DFT results

We ran DFT (PBEsol) on KRbSe5 (space group Cm, #8) and found that its mean atomic volume is 29 Å3/atom.

We ran vdW-DF2 on CrMo4V4 (space group C2/m, #12) and found that its mean atomic volume is 15 Å3/atom.

We ran r2SCAN meta-GGA on ZrPd2In (space group P4/mmm) and found that its mean atomic volume is 18 Å3/atom.

We ran HSE06 hybrid DFT on WC-type NV and found that its mean atomic volume is 8 Å3/atom. Experiment gives NV (Fm-3m) a volume of 8.82 Å³/atom (293 K, diffraction).

We ran PET-OMAD-S (machine-learned potential) on Sc2Te3 (space group Fddd, #70) and found that its mean atomic volume is 29 Å3/atom. When Sc2Te3 (Fddd) is measured, the volume is 29.41 Å³/atom (298 K, diffraction).

We ran BEEF-vdW on Fe5RuSi3Ti3 (space group Imm2, #44) and found that its mean atomic volume is 12 Å3/atom.

We ran MACE-MPA-0 (machine-learned potential) on Li9Si2Ge (space group Immm) and found that its mean atomic volume is 15 Å3/atom.

When BiAs7Se12 (space group Pm) is calculated with HSE06 hybrid DFT, the mean atomic volume is 27 Å3/atom.

When IrMgTaZn (space group F-43m, #216) is calculated with MACE-MPA-0 (machine-learned potential), the mean atomic volume is 16 Å3/atom.

We ran r2SCAN meta-GGA on Cu2La3 (space group I4/mmm, #139) and found that its mean atomic volume is 27 Å3/atom.

We ran PET-OMAD-S (machine-learned potential) on Au6RhZr2 (space group C2/m, #12) and found that its mean atomic volume is 17 Å3/atom.

When Cs2Tl3I5 (space group C2/m) is calculated with r2SCAN meta-GGA, the mean atomic volume is 50 Å3/atom.

When BiYZr (space group I4/mmm, #139) is calculated with SevenNet-0 (machine-learned potential), the mean atomic volume is 27 Å3/atom.

We ran HSE06 hybrid DFT on BiGe2O7Sb (space group C2, #5) and found that its mean atomic volume is 14 Å3/atom.

When I6KLaNa2 (space group R3, #146) is calculated with DFT-LDA, the mean atomic volume is 39 Å3/atom.

When Ba2Li2PSb (space group P-6m2, #187) is calculated with HSE06 hybrid DFT, the mean atomic volume is 29 Å3/atom.

We ran DFT-LDA on GeO4Sn2Zn (space group Pm, #6) and found that its mean atomic volume is 16 Å3/atom.

We ran GFN1-xTB (tight binding) on SSeZr (space group Imma, #74) and found that its mean atomic volume is 25 Å3/atom.

When As4Ca3EuGe2 (space group Cm, #8) is calculated with DFT (PBEsol), the mean atomic volume is 24 Å3/atom.

When Ge2S3Te (space group C2, #5) is calculated with DFT (PBEsol), the mean atomic volume is 26 Å3/atom.

We ran PET-OMAD-S (machine-learned potential) on Pd3TeS2 (space group R32) and found that its mean atomic volume is 18 Å3/atom.

We ran r2SCAN meta-GGA on orthorhombic CaZrO3 (space group Pnma) and found that its mean atomic volume is 13 Å3/atom. In the lab, it shows a volume of 12.87 Å³/atom (diffraction).

We ran PET-OMat-S (machine-learned potential) on Co9HfZr2 (space group R-3m, #166) and found that its mean atomic volume is 13 Å3/atom.

When Sr2CN2F2 (space group P-3m1) is calculated with PET-MAD-S 1.6 (machine-learned potential), the mean atomic volume is 17 Å3/atom.

When CuPt-ordered GaInSb2 (space group R3m, #160) is calculated with DFT (PBEsol), the mean atomic volume is 32 Å3/atom.

We ran DFT (PBEsol) on CoSY2 (space group P21/m, #11) and found that its mean atomic volume is 20 Å3/atom.

We ran PET-OMat-S (machine-learned potential) on Al2Na4Sc2Se5Te3 (space group Cm, #8) and found that its mean atomic volume is 25 Å3/atom.

We ran r2SCAN meta-GGA on BPt2Yb (space group P6222, #180) and found that its mean atomic volume is 16 Å3/atom.

We ran r2SCAN meta-GGA on N5Ta4 (space group I4/m, #87) and found that its mean atomic volume is 11 Å3/atom.

When I2Mg (space group R-3m, #166) is calculated with PET-OMat-S+D3(BJ) (machine-learned potential), the mean atomic volume is 34 Å3/atom. Experiment gives I2Mg (P-3m1) a volume of 34.18 Å³/atom (150 K, diffraction).

We ran r2SCAN meta-GGA on MoNi2W5 (space group P-4m2, #115) and found that its mean atomic volume is 15 Å3/atom.

When Pb3TeO4I2 (space group Amm2) is calculated with r2SCAN+rVV10, the mean atomic volume is 22 Å3/atom.